DFT results

wurtzite AlN (space group P63mc) by GLLB-SC -> theoretical smallest valence-to-conduction band gap at the same k-point 6.248 eV; vs measured: band gap = 6.2 eV (2H, 300 K)
HfSnGe2O8 (space group Cm) by HSE06 -> theoretical band gap 3.81 eV
beta-CuCl, (11-20)-oriented surface, 5.6 Å thick film by PBEsol -> conduction band minimum below the vacuum level 3.42 eV
frohbergite (FeTe₂), (001)-oriented surface, 9.6 Å thick film by RPBE (remark: doubtful) -> near-Fermi-level density of states (DOS, window half-width ≈ 0.2 eV) 0.753 states/eV per atom
ilmenite-type LiAsO₃, Ge_As defect, on 1 of 8 sublattice sites by LDA -> ΔE_sub 0.95 eV
In4Sb2AsP (space group P-42m) by PBE0 -> theoretical largest energy gap near the Fermi level 0.968 eV, theoretical highest occupied to lowest unoccupied eigenvalue gap 0.968 eV
MoSiC2 (space group P3m1), (11-20) surface, 7.7 Å film by r2SCAN+rVV10 -> workfunction 4.65 eV
La2ScAlO6 (space group R-3) by MACE-MPA-0+D3(BJ) (machine-learned potential) -> Debye temperature from elastic constants 521.7 K
cubic CdF₂, (110)-oriented surface, 3.9 Å thick film by HSE06@PBE -> ionization potential 9.56 eV; vs measured: CdF2 (Fm-3m): ionisation energy = 11.7 eV (photoemission threshold, UPS)
SnGeW2O10 (space group Pm) by SevenNet-0 (machine-learned potential) (remark: doubtful: the cell and its end members may not have kept one structure) -> energy of mixing ΔE_mix (reference states: SnWO₅ and GeWO₅, both in space group Pmc21) 29.98 meV/atom
ZnSe, film, in (110) orientation,, ~10 Å thick, outermost Se replaced by S by revTPSS -> conduction band minimum below the vacuum level 3.74 eV
In₅NP₂As₂ (space group Cm, #8), Va_In⁰ defect (site 2 of 5), 30-atom simulation cell by r²SCAN -> mean outward relaxation of the nearest neighbours around the defect 0.522 angstrom, largest displacement magnitude among host-lattice atoms 0.818 angstrom
TiAl (space group C2/m, #12), (001)-oriented surface, 17.3 Å thick film by PBEsol -> near-Fermi-level density of states (DOS, window half-width ≈ 0.2 eV) 0.819 states/eV per atom
ordered Si₀.₅Ge₀.₅O₂ (space group P-4m2, #115), Va_O⁰ defect (next to 2 Ge), 24-atom supercell, referenced to the pure elements by rev-vdW-DF2 -> defect formation enthalpy ΔH_f 3.26 eV
MnP-type PdGe (space group Pnma) by PBEsol -> lattice constant a 5.775 angstrom, lattice parameter b 3.520 angstrom, unit cell dimension c 6.232 angstrom, mass density 9.387 g/cm^3, average nearest-neighbour interatomic distance 2.489 angstrom, shortest interatomic contact 2.489 angstrom; vs measured: a = 5.782, b = 3.481, c = 6.259 Å (on the paper's own axes)
Ni₃Sn₂Sb₂ (space group C2/m, #12), (110)-oriented surface, 11.3 Å thick film by LDA -> near-Fermi-level density of states (DOS, window half-width ≈ 0.2 eV) 0.360 states/eV per atom